CsCl-type InRh by WC => volume 16.3 Å³/atom [measured: volume 16.32 Å³/atom (diffraction)]
Zn2SSe (P3m1), -3.6% biaxial strain in the (0001) plane by GGA-PBEsol => volume 19.7 Å³/atom
trigonal elemental selenium (P3₁21, no. 152) by GGA-PBEsol (remark: doubtful: it relaxed to a cell whose proportions differ from the given one's by over 8%) => volume 24.0 Å³/atom [measured: volume 27.10 Å³/atom (diffraction)]
NbTiSi4 (F222), at 2.5 GPa by MACE-MPA-0 (machine-learned potential) => volume 14.3 Å³/atom